DFT results

antifluorite Mg2Pb, under 2 GPa by r2SCAN meta-GGA => melting point 822.4 K [measured: Mg2Pb (Fm-3m) at ambient pressure: melting point 823 K (by thermal analysis)]
antifluorite Mg2Sn by r2SCAN meta-GGA => melting point 1161 K [measured: melting point 783 °C, or 1056 K (complex cubic)]
InBr (indium bromide) [Cmcm] by r2SCAN meta-GGA => melting point 430.6 K [measured: melting point 563.15 K (orthorhombic)]
rorisite (CaClF) by r2SCAN meta-GGA => melting point 929.7 K [measured: melting point 740 °C (incongruent, phase diagram study)]
rock-salt SnTe [Fm-3m], under 1.5 GPa by DFT (PBEsol) => melting point 978.8 K [measured: SnTe (rock salt, Fm-3m) at ambient pressure: melting point 807 °C]
AsSe3Tl3 [R3m] by r2SCAN meta-GGA => melting point 593.1 K [measured: melting point 583 K (hexagonal, single crystal)]
wurtzite MgS [P63mc] by r2SCAN meta-GGA => melting point 1807 K [measured: MgS (Fm-3m): melting point 2226 °C]
stannite Cu2HgSnSe4 [I-42m] by DFT (PBEsol) => melting point 709.5 K [measured: melting point 981 K (polycrystal, DTA)]
Cu2ZnSnS4 (copper zinc tin sulfide) [I-42m] by DFT (PBEsol) => melting point 976.2 K [measured: Cu2ZnSnS4 (kesterite, I-4): melting point 991 °C (incongruent, to melt + sphalerite)]
NaCl (sodium chloride), under 3 GPa by r2SCAN meta-GGA => melting point 1500 K [measured: NaCl (Fm-3m) at ambient pressure: melting point 801 °C, or 1074 K (approximate)]
CaO (calcium oxide), under 4 GPa by r2SCAN meta-GGA => melting point 3415 K [measured: CaO (Fm-3m): melting point 2927 °C, or 3200 K (adopted intermediate of three solar-furnace measurements, uncertainty 50 K)]
rock-salt PbTe [Fm-3m] by r2SCAN meta-GGA => melting point 1233 K [measured: melting point 925 °C]
ZnSe (zinc selenide) by r2SCAN meta-GGA => melting point 1616 K [measured: melting point 1525 °C (cubic, single crystal)]
CaCl2 [P42/mnm] by r2SCAN meta-GGA => melting point 957.1 K [measured: melting point 1045 K (quoted from Patnaik)]
B1 SeSr, under 4 GPa by r2SCAN meta-GGA => melting point 3156 K [measured: SeSr (Fm-3m) at ambient pressure: melting point 1873 K (phase diagram)]
fluorite CdF2 [Fm-3m], under 4.5 GPa by r2SCAN meta-GGA => melting point 1249 K [measured: CdF2 (cubic, Fm-3m) at ambient pressure: melting point 1100 °C, or 1373 K]
coloradoite (HgTe) by r2SCAN meta-GGA => melting point 813.8 K [measured: melting point 943 K (handbook value)]
hexagonal CdS by r2SCAN meta-GGA => melting point 1531 K [measured: melting point 1477 °C]
rock-salt KCl [Fm-3m], at 3 GPa by r2SCAN meta-GGA => melting point 1269 K [measured: KCl (cubic, Fm-3m) at ambient pressure: melting point 1045 K]
CoB [Pnma], at 10 GPa by r2SCAN meta-GGA => melting point 2116 K [measured: CoB (Pnma) at ambient pressure: melting point 1733 K]
Cu [Fm-3m] by DFT (PBEsol) => melting point 1414 K, transverse speed of sound in a polycrystal 2.516 km/s, elastic Debye temperature 374.4 K [measured: melting point 1083 °C (ccp), transverse speed of sound 2.27 km/s (298 K), Debye temperature 343 K (fcc)]
LiI (lithium iodide) [Fm-3m] by r2SCAN meta-GGA => melting point 606.2 K [measured: melting point 467 °C]
InCl (indium chloride) [Cmcm] by r2SCAN meta-GGA => melting point 371.7 K [measured: melting point 225 °C, or 498 K (red form)]
B2 ClCs by r2SCAN meta-GGA => melting point 734.3 K [measured: melting point 645 °C]